Computed values

compound & symmetry & method & result & experiment \\
\hline
double perovskite Ba2MnWO6 & - & r2SCAN+U, at 300 K with vibrations & volume at 300 K with vibrations by r2SCAN+U 14.07 Å³ per atom & - \\
Sr2Pb3O8 & C2/m & an optimally tuned hybrid with spin-orbit coupling & computed band gap 2.94 eV & - \\
Mn3SnC & Pm-3m & r2SCAN & share of sunlight that a flat surface absorbs 46 %; transmittance of daylight through a film 200 nm thick 0.00 %; plasmonic quality −ε1/ε2 at 555 nm 0.00; reflectance at 555 nm 48 % & - \\
chalcopyrite CdGeP2 & I-42d & QSGW & computed band gap 1.84 eV & band gap = 1.8 eV \\